DFT results

DFT-PBEsol run on orthorhombic MoNbTa2B4 (#38) finished: reflectance at 589 nm = 49.85 %, refractive index at 589 nm = 2.991, refractive index at 193 nm = 1.963
DFT-PBEsol run on tetragonal Al4NiCoIr2 (#123) finished: density of states within about 0.4 eV of the Fermi level = 0.413 states/eV per atom, spin polarisation near the Fermi level = 4.26 %, largest spin moment on one atom = 0.260 μB
DFT (LDA) run on Pb3SnSe4 (C2/m), (010) surface, 6.4 Å film finished: work function = 4.20 eV
PET-OMat-S (machine-learned potential) run on Ga3Al2N3As2 (R3m) finished: bulk modulus = 98 GPa
rVV10 run on orthorhombic PbInClI2 (#63), nanosheet, 1-layer finished: electron effective mass = 0.49 m_e
LAK run on rock-salt SnSe (Fm-3m), neutral Li interstitial, 32-atom cell, Sn-rich (remark: doubtful: the cells may differ in a second way, such as a distortion that only some of them made, so their differences needn't come from the stated change) finished: formation energy = -1.56 eV
hybrid DFT (HSE06) run on chalcopyrite CuGaSe2 (I-42d), Mo substituting for Ga, 1 in 8 finished: calculated widest gap near the Fermi level = 0.940 eV, calculated gap between filled and empty levels = 0.940 eV, net spin moment of the cell = 1 μB, largest spin moment on one atom = 0.838 μB [experiment: undoped CuGaSe2 (I-42d): band gap = 1.7 eV (experimental value quoted from Samanta)]
DFT-PBEsol run on MgLaAu4Zn2 (R-3m) finished: elastic constant C33 = 117.0 GPa, elastic constant C44 = 29.13 GPa, Poisson's ratio (Hill average) = 0.362, longitudinal speed of sound in a polycrystal = 3.361 km/s, transverse speed of sound in a polycrystal = 1.563 km/s, elastic Debye temperature = 196.4 K
hybrid DFT (HSE06) run on W4Mo5 (I4/mmm), Re substituting for W, 1 in 12 finished: density of states within about 0.4 eV of the Fermi level = 0.450 states/eV per atom
hybrid DFT (HSE06) run on trigonal Mg2SrAs2 (#164), (11-20) surface plane, film thickness 17.6 Å finished: mean distance to the nearest neighbour = 2.748 Å, distance between the film's outermost nuclei = 15.54 Å, shortest distance between two atoms = 2.605 Å
hybrid DFT (HSE06) run on CuAu-ordered InCuS2 (#115), P at the In position, 1 out of 8 (remark: doubtful: it includes the strain energy of another functional's geometry) finished: substitution energy = 3.43 eV
r²SCAN+D3(BJ) run on β-Cu4Ti finished: volume = 12.0 Å³/atom
DFT (r2SCAN) run on monoclinic Ni3Pt4CoFe (#8) (remark: doubtful: it includes the strain energy of another functional's geometry) finished: energy of mixing from Fe2Pt4Ni3 and Co2Pt4Ni3 in the C2/m structure = 0.383 meV/atom
PBEsol+DMFT run on NiAs-type CoS, (10-10) surface plane, film thickness 11.4 Å finished: largest lasting moment of a d shell in the paramagnet = 0.313 μB, largest instantaneous moment of a d shell = 1.457 μB, mass enhancement of the quasiparticles = 1.556
rVV10 run on monoclinic TiSTe (#10) finished: volume = 23.8 Å³/atom
DFT-PBEsol run on orthorhombic GaAl2In2As4Sb (#44) finished: electron effective mass = 0.04 m_e
hybrid DFT (HSE06) run on hexagonal Co3Y2Ge (#194), neutral Ge vacancy, 36-atom simulation cell finished: density of states within about 0.4 eV of the Fermi level = 0.322 states/eV per atom, spin polarisation near the Fermi level = 4.63 %, net spin moment of the cell = 25.94 μB, largest spin moment on one atom = 1.913 μB
rev-vdW-DF2 run on orthorhombic Sn2Al2Sr3 (#71) finished: density of states within about 0.2 eV of the Fermi level = 0.289 states/eV per atom
DFT (r2SCAN) run on BaGaGe (P63/mmc) finished: density of states within about 0.4 eV of the Fermi level = 0.424 states/eV per atom
hybrid DFT (HSE06) run on orthorhombic Sn4Cd2SeS5 (#38) finished: density of states within about 0.4 eV of the Fermi level = 0.041 states/eV per atom
hybrid DFT (HSE06) run on tetragonal Au2CoSc3 (#123) (remark: doubtful: it includes the strain energy of another functional's geometry) finished: formation energy = -0.73 eV/atom
v2-sregTM run on tetragonal ordered In0.6Ga0.4Te (#139), (1 1 0) surface plane, film thickness 6.1 Å (remark: doubtful) finished: density of states within about 0.2 eV of the Fermi level = 0.367 states/eV per atom
MACE-MPA-0 (machine-learned potential) run on CsMnBiCl6 (P312) finished: volume = 37.0 Å³/atom
DFT (LDA) run on monoclinic O2I (#14), neutral O vacancy (site 3 of 4), 24-atom supercell, O-rich conditions (remark: doubtful: it includes the strain energy of another functional's geometry) finished: formation energy = 0.95 eV
DFT (r2SCAN) run on orthorhombic IrAsTe (#31), neutral As vacancy, 24-atom simulation cell (remark: doubtful) finished: net spin moment of the cell = 0.185 μB, largest spin moment on one atom = 0.051 μB
DFT (r2SCAN) run on hexagonal Zn2CuIrBa4 (#187) finished: lattice constant a = 4.483 Å, lattice constant c = 17.20 Å
r²SCAN+rVV10 run on tetragonal YLiS2 (#141), (0 0 1) surface plane, film thickness 11.0 Å finished: surface energy = 0.67 J/m2
SG4 run on tetragonal AlInCu2Ni2Ti2 (#115), neutral Cu-on-Ti antisite defect (14-fold site), 32-atom supercell, elemental reference states (remark: doubtful: it includes the strain energy of another functional's geometry) finished: formation energy = 1.37 eV
hybrid DFT (HSE06) run on Ir2ZnGa (Fm-3m), Cd substituting for Ga, 1 in 8 finished: density of states within about 0.4 eV of the Fermi level = 0.226 states/eV per atom
hybrid DFT (HSE06) run on trigonal Cd2RbCsP2 (#164), (11-20) surface plane, film thickness 11.0 Å finished: calculated smallest direct gap = 1.407 eV
optB88-vdW run on tetragonal Ru2LaMgGe2 (#99) finished: density of states within about 0.4 eV of the Fermi level = 0.428 states/eV per atom
DFT (r2SCAN) run on triclinic ordered In0.5Al0.5Se (#2), (0 1 0) surface plane, film thickness 20.2 Å finished: calculated band gap = 1.31 eV